{"formula": "monoclinic Mg1 Na2 S6 Sn2", "sg": "C2/m", "xc": "r2SCAN shifted to the HSE06 gap", "refractive index at 589 nm (perpendicular to the ab plane)": 2.32, "refractive index at 589 nm (along b)": 2.50, "refractive index at 589 nm (along a)": 2.51}
{"formula": "monoclinic Br8 K2 Na1 Pa1", "sg": "P2/m", "xc": "r2SCAN+rVV10 shifted to the HSE06 gap", "refractive index at 589 nm (perpendicular to the ab plane)": 1.81, "refractive index at 589 nm (along a)": 1.83, "refractive index at 589 nm (along b)": 1.88}
{"formula": "NiSnOS", "sg": "P-1", "xc": "r2SCAN shifted to the HSE06 gap", "refractive index at 589 nm (at 30° from a)": 3.74, "refractive index at 589 nm (at 30° from b)": 3.99, "refractive index at 589 nm (at 26° from c)": 4.76}
{"formula": "trigonal Bi1 F6 Li1 Mg1", "sg": "P-31c", "xc": "r2SCAN shifted to the HSE06 gap + spin-orbit coupling", "refractive index at 589 nm (across c)": 1.63, "refractive index at 589 nm (along c)": 1.64}
{"formula": "Cu3Co(OH)6Cl2", "sg": "P21", "xc": "r2SCAN+U shifted to the HSE06 gap", "refractive index at 589 nm (at 40° from a)": 1.80, "refractive index at 589 nm (at 30° from c)": 1.89, "refractive index at 589 nm (along b)": 1.91}
{"formula": "triclinic Se12 Te17", "sg": "P1", "xc": "r2SCAN+rVV10 shifted to the HSE06 gap", "refractive index at 589 nm (at 27° from a)": 3.66, "refractive index at 589 nm (at 45° from b)": 4.25, "refractive index at 589 nm (at 32° from c)": 4.39}
{"formula": "orthorhombic H6 I1 Li1", "sg": "Immm", "xc": "r2SCAN+rVV10 shifted to the HSE06 gap", "refractive index at 589 nm (along a)": 1.54, "refractive index at 589 nm (along b)": 1.70, "refractive index at 589 nm (along c)": 1.54}
{"formula": "LiIO3", "sg": "Pna21", "xc": "r2SCAN shifted to the HSE06 gap", "refractive index at 589 nm (along a)": 1.96, "refractive index at 589 nm (along b)": 1.96, "refractive index at 589 nm (along c)": 1.75, "expt.": "LiIO3 (P63): refractive index = 1.86 (at 1060 nm, in the basal plane); LiIO3 (hexagonal, P63): refractive index = 1.7367 (single crystal, at 633 nm, along c)"}
{"formula": "monoclinic Fe1 La4 O1 S6", "sg": "Cm", "xc": "r2SCAN shifted to the HSE06 gap", "refractive index at 589 nm (at 15° from a)": 2.57, "refractive index at 589 nm (along b)": 2.58, "refractive index at 589 nm (at 14° from c)": 2.75}
{"formula": "orthorhombic F5 Fe1 Li2", "sg": "Cmcm", "xc": "r2SCAN+U shifted to the HSE06 gap", "refractive index at 589 nm (along a)": 1.45, "refractive index at 589 nm (along b)": 1.46, "refractive index at 589 nm (along c)": 1.49}
{"formula": "K2ZrF6", "sg": "C2/c", "xc": "r2SCAN shifted to the HSE06 gap", "refractive index at 589 nm (at 21° from c)": 1.49, "refractive index at 589 nm (along b)": 1.51, "refractive index at 589 nm (at 20° from a)": 1.52, "expt.": "refractive index = 1.455 (monoclinic, at 589 nm)"}
{"formula": "orthorhombic O9 Ta3 Y1", "sg": "Pnma", "xc": "r2SCAN shifted to the HSE06 gap", "refractive index at 589 nm (along a)": 2.21, "refractive index at 589 nm (along b)": 2.27, "refractive index at 589 nm (along c)": 2.18}
{"formula": "monoclinic Cs2 Pb1 S4 U1", "sg": "P2/m", "xc": "r2SCAN+rVV10 shifted to the HSE06 gap", "refractive index at 589 nm (nearly perpendicular to the ab plane)": 2.23, "refractive index at 589 nm (at 5° from a)": 2.41, "refractive index at 589 nm (along b)": 2.45}
{"formula": "monoclinic Ag2 Ba1 F6 Mg1", "sg": "P2_1/c", "xc": "r2SCAN shifted to the HSE06 gap", "refractive index at 589 nm (at 14° from c)": 1.59, "refractive index at 589 nm (along b)": 1.60, "refractive index at 589 nm (at 21° from a)": 1.60}
{"formula": "hexagonal Al1 La3 Ni1 S7", "sg": "P6_3", "xc": "r2SCAN shifted to the HSE06 gap", "refractive index at 589 nm (across c)": 2.52, "refractive index at 589 nm (along c)": 2.55}
{"formula": "triclinic (H3O)FeMo2O8·2H2O", "sg": "P1", "xc": "r2SCAN+U+rVV10 shifted to the HSE06 gap", "refractive index at 589 nm (at 31° from b)": 1.90, "refractive index at 589 nm (at 32° from a)": 1.94, "refractive index at 589 nm (at 28° from c)": 2.02}
{"formula": "Rb2Zn2OS2", "sg": "C2/m", "xc": "r2SCAN shifted to the HSE06 gap", "refractive index at 589 nm (at 43° from a)": 2.01, "refractive index at 589 nm (at 11° from c)": 2.05, "refractive index at 589 nm (along b)": 2.13}
{"formula": "triclinic C20H15N3O2", "sg": "P-1", "xc": "r2SCAN+rVV10 shifted to the HSE06 gap", "refractive index at 589 nm (at 45° from c)": 1.75, "refractive index at 589 nm (at 40° from b)": 1.86, "refractive index at 589 nm (at 22° from a)": 2.17}
{"formula": "KLaCdO3", "sg": "P21/m", "xc": "r2SCAN shifted to the HSE06 gap", "refractive index at 589 nm (at 36° from c)": 2.00, "refractive index at 589 nm (at 37° from a)": 2.03, "refractive index at 589 nm (along b)": 2.07}
{"formula": "tetragonal K2 Nb2 O7 Ra1", "sg": "I4/mmm", "xc": "r2SCAN shifted to the HSE06 gap", "refractive index at 589 nm (across c)": 2.12, "refractive index at 589 nm (along c)": 2.15}
{"formula": "orthorhombic Nb1 O4 S3 Sm3", "sg": "Pna2_1", "xc": "r2SCAN shifted to the HSE06 gap", "refractive index at 589 nm (along a)": 2.54, "refractive index at 589 nm (along b)": 2.49, "refractive index at 589 nm (along c)": 2.53}
{"formula": "monoclinic Cl4 Cs2 F2 V1", "sg": "C2/m", "xc": "r2SCAN+U+rVV10 shifted to the HSE06 gap", "refractive index at 589 nm (at 49° from a)": 1.72, "refractive index at 589 nm (along b)": 1.84, "refractive index at 589 nm (at 39° from c)": 1.85}
{"formula": "triclinic C14H10ClNO3S", "sg": "P-1", "xc": "r2SCAN+rVV10 shifted to the HSE06 gap", "refractive index at 589 nm (at 53° from a)": 1.71, "refractive index at 589 nm (at 32° from b)": 1.88, "refractive index at 589 nm (at 19° from c)": 1.96}
{"formula": "C11H17FN8O3", "sg": "P-1", "xc": "r2SCAN+rVV10 shifted to the HSE06 gap", "refractive index at 589 nm (at 56° from c)": 1.48, "refractive index at 589 nm (at 41° from c)": 1.85, "refractive index at 589 nm (at 30° from b)": 1.95}
{"formula": "Sr3Rh2O9", "sg": "R-3c", "xc": "r2SCAN shifted to the HSE06 gap", "refractive index at 589 nm (across c)": 3.85, "refractive index at 589 nm (along c)": 4.08}
{"formula": "Rb3Ho2YSe6", "sg": "C2/m", "xc": "r2SCAN+rVV10 shifted to the HSE06 gap", "refractive index at 589 nm (perpendicular to the ab plane)": 2.30, "refractive index at 589 nm (along b)": 2.44, "refractive index at 589 nm (along a)": 2.44}
{"formula": "trigonal In1 O3 Si1", "sg": "P-31m", "xc": "r2SCAN shifted to the HSE06 gap", "refractive index at 589 nm (across c)": 1.84, "refractive index at 589 nm (along c)": 1.99}
{"formula": "monoclinic Ca1 K2 Np1 Te4", "sg": "P2/m", "xc": "r2SCAN+rVV10 shifted to the HSE06 gap", "refractive index at 589 nm (at 37° from a)": 2.49, "refractive index at 589 nm (at 19° from c)": 2.66, "refractive index at 589 nm (along b)": 2.92}
{"formula": "orthorhombic Ag4 I2 O4 Se1", "sg": "Pna2_1", "xc": "r2SCAN shifted to the HSE06 gap", "refractive index at 589 nm (along a)": 2.32, "refractive index at 589 nm (along b)": 2.30, "refractive index at 589 nm (along c)": 2.27}
{"formula": "monoclinic Cl1 F6 Hg1 P1", "sg": "C2", "xc": "r2SCAN+rVV10 shifted to the HSE06 gap", "refractive index at 589 nm (perpendicular to the bc plane)": 1.54, "refractive index at 589 nm (along b)": 1.60, "refractive index at 589 nm (along c)": 1.93}
{"formula": "Li2Ba2SbP", "sg": "P-6m2", "xc": "r2SCAN+rVV10 shifted to the HSE06 gap", "refractive index at 589 nm (across c)": 3.89, "refractive index at 589 nm (along c)": 3.61}
{"formula": "monoclinic P1 Se1", "sg": "C2/m", "xc": "r2SCAN+rVV10 shifted to the HSE06 gap", "refractive index at 589 nm (at 41° from a)": 2.77, "refractive index at 589 nm (at 46° from c)": 3.45, "refractive index at 589 nm (along b)": 3.53}